Formula & Symmetry & Case & measured & Theory & Remark & Result \\
\hline
KScS2 & R-3m & - & - & LDA & doubtful: it includes the strain energy of another functional's geometry & heat of formation -1.98 eV atom⁻¹ \\
AlCuIrNb & F-43m, cubic & - & - & PBEsol & - & K_0 215 GPa \\
SnPbO3 & R-3, rhombohedral & (11-20) slab, 10.9 Å thick film & bulk SnPbO3 (Fd-3m): band gap 2.8 eV (powder, UV-vis diffuse reflectance) & HSE06 & - & calculated minimum direct energy gap 4.235 eV \\
AlCoMn2 & F-43m, cubic & point defect Mg(Mn) (next to 4 Co and 4 Mn), site fraction 1/16 & - & r2SCAN+rVV10 & - & calculated energy gap between occupied and unoccupied states 0.000 eV \\
Ni4Cu3 & I4/mmm & neutral Ni vacancy (site 2 of 2), 35-atom cell & - & r2SCAN & - & D(E) averaged from about 0.4 eV below to about 0.4 eV above E_F 0.858 states/eV per atom; spin polarization near E_F -61.17 %; net spin magnetisation per cell 11.65 μ_B; max. atomic spin moment m_s 0.696 μ_B \\
Zn5AgPt4 & P4/mmm, tetragonal & neutral point defect V(Ag), relative to the pure elements, supercell of 40 atoms & - & r2SCAN & - & E_form 0.54 eV \\
Ni2Pt7 & - & (11-20) slab, around 7 Å thick, {211} surface in the parent cubic setting, substitutional Au on the outermost Pt sites & - & HSE06 & - & magnetic moment per atom 0.45 μB per atom \\
Al3Ti8 & C2/m, monoclinic & neutral point defect V(Ti) (site 1 of 4), 33-atom supercell & - & r2SCAN & - & mean outward relaxation of the nearest neighbours around the defect -0.002 angstrom; displacement d_max of the most displaced host atom 0.073 angstrom \\
CrIn2ScO6 & R3, rhombohedral & - & - & PBEsol+U+SOC & - & max. atomic spin moment m_s 2.996 μ_B; maximum on-site orbital magnetic moment (absolute value) 0.030 μ_B \\
Ruddlesden-Popper TiSr2O4 & I4/mmm, tetragonal & point defect H(O) (next to 1 Ti), site fraction 1/20 & - & mBEEF & doubtful & net spin magnetisation per cell 0.111 μ_B; max. atomic spin moment m_s 0.023 μ_B \\
TiNb5 & C2/m & Zr substituting for Ti, 1 in 4 & - & HSEsol & - & D(E) averaged from about 0.4 eV below to about 0.4 eV above E_F 1.175 states/eV per atom \\
IrFeCaP2 & I-4m2, tetragonal & point defect Sb(P), site fraction 1/10 & - & PBEsol & doubtful: it relaxed to a cell whose proportions differ from the given one's by over 8% & D(E) averaged from about 0.4 eV below to about 0.4 eV above E_F 0.464 states/eV per atom \\